Compound  Space group  Case  Theory  Remark  Result  experiment
Al2Cr3Ti  P4/mmm, #123  -  GGA-PBEsol  -  net moment 1.10 μB per atom  -
BiYNa2Te3Se  Pm, #6  biaxial ε_∥ = +2%, (010) plane  HSE06 hybrid DFT  -  calculated band gap 2.12 eV  -
PtRuW2  Cmmm, #65  -  optB88-vdW  -  density of states within about 0.2 eV of the Fermi level 0.605 states/eV per atom; mean Fermi velocity 5.211 10⁵ m/s  -
CaMg3O4  Pmmm, #47  -  WC+SOC  -  calculated smallest direct gap 3.993 eV  -
zinc-blende cadmium monoxide  -  -  GGA-PBEsol  without LO-TO splitting  top optical phonon 337 cm⁻¹  CdO (rocksalt, Fm-3m): highest zone-centre phonon 262 cm⁻¹ (infrared measurements)
Bi2Te5  C2/m, #12  -  rVV10  without LO-TO splitting  top optical phonon 134 cm⁻¹  -
SnGa3AlAs2Se  Cm, #8  -  HSE06 hybrid DFT  -  calculated band gap 1.09 eV  -
PtHfS4  P-3m1, #164  biaxial ε_∥ = +1%, (0001) plane  SevenNet-0+D3(BJ) (machine-learned potential)  -  lowest optical phonon at the zone centre (negative if imaginary) 30.27 cm⁻¹  -
MoW4Nb  C2/m, #12  uniaxially strained by -3% along [010]  r2SCAN meta-GGA  without LO-TO splitting  top optical phonon 272 cm⁻¹  -
ordered In0.5Ga0.5As0.5Sb0.5  Pmm2, #25  under uniaxial strain of -4.5% in the [100] direction, other dimensions fixed  MACE-MPA-0+D3(BJ) (machine-learned potential)  -  lowest optical phonon at the zone centre (negative if imaginary) 28.39 cm⁻¹  -
Sn3Ag2Ba  P6/mmm, #191  -  HSE06 hybrid DFT  -  elastic constant C33 103.7 GPa; elastic constant C44 11.15 GPa; Poisson's ratio (Hill average) 0.326; longitudinal speed of sound in a polycrystal 3.277 km/s; transverse speed of sound in a polycrystal 1.666 km/s; elastic Debye temperature 185.1 K  -
Al2GaN3  Immm, #71  under 6 GPa pressure  PBEsol+SOC  -  calculated smallest direct gap 3.019 eV  Al2GaN3 (alloy, P63mc): band gap 4.87 eV (film, optical transmittance and reflectance)
yttrium monoaluminate  Imma, #74  under uniaxial strain of -3% in the [100] direction, other dimensions fixed  SCAN+rVV10  -  calculated band gap 4.92 eV  -
ordered GaTe0.5S0.5  P-3m1, #164  -  HSE06+D3  -  calculated smallest direct gap 1.523 eV  -
ordered La3As1.5P0.5  Cm, #8  uniaxially strained by +1% along [100]  r2SCAN meta-GGA  -  density of states within about 0.2 eV of the Fermi level 0.740 states/eV per atom  -
Zr2Al  I4/mcm  -  GGA-PBEsol  -  energy of formation -0.32 eV per atom  -
VCuCdO4  Cm, #8  -  mTASK  -  density of states within about 0.2 eV of the Fermi level 0.383 states/eV per atom; spin polarisation near the Fermi level 56.15 %; largest spin moment on one atom 0.927 μB  -
La2BiO2  I4/mmm  -  HSE12s  without LO-TO splitting  top optical phonon 448 cm⁻¹  -
WTe2  P-6m2  -  HSE06 hybrid DFT  -  calculated band gap 1.31 eV  WTe2 (1T', 6-layer polytype): band gap 0.06 eV (quantum spin Hall monolayer on bilayer graphene/6H-SiC, scanning tunneling spectroscopy)
CaF2-type nickel disilicide  -  biaxial ε_∥ = -1%, (001) plane  GGA-PBEsol  -  resistivity at 300 K 10.9 μΩ cm  unstrained NiSi2 (Fm-3m): resistivity 50 μΩ cm (approximate value, silicide formed at 750 C)
Zn3BeS3Se  R3m, #160  -  HSE06 hybrid DFT  -  calculated band gap 3.01 eV  -
Zn2YGe  P4/mmm, #123  -  GGA-PBEsol  -  elastic constant C13 43.68 GPa; elastic constant C33 125.3 GPa; elastic constant C44 55.07 GPa; Poisson's ratio (Hill average) 0.228; longitudinal speed of sound in a polycrystal 4.764 km/s; transverse speed of sound in a polycrystal 2.827 km/s  -
CuMoTiZr  F-43m, #216  -  r²SCAN+D3(BJ)-ATM  -  energy of formation -0.06 eV per atom  -
ordered MoS0.5Se0.5Te  P3m1, #156  -  rVV10  without LO-TO splitting  top optical phonon 389 cm⁻¹  -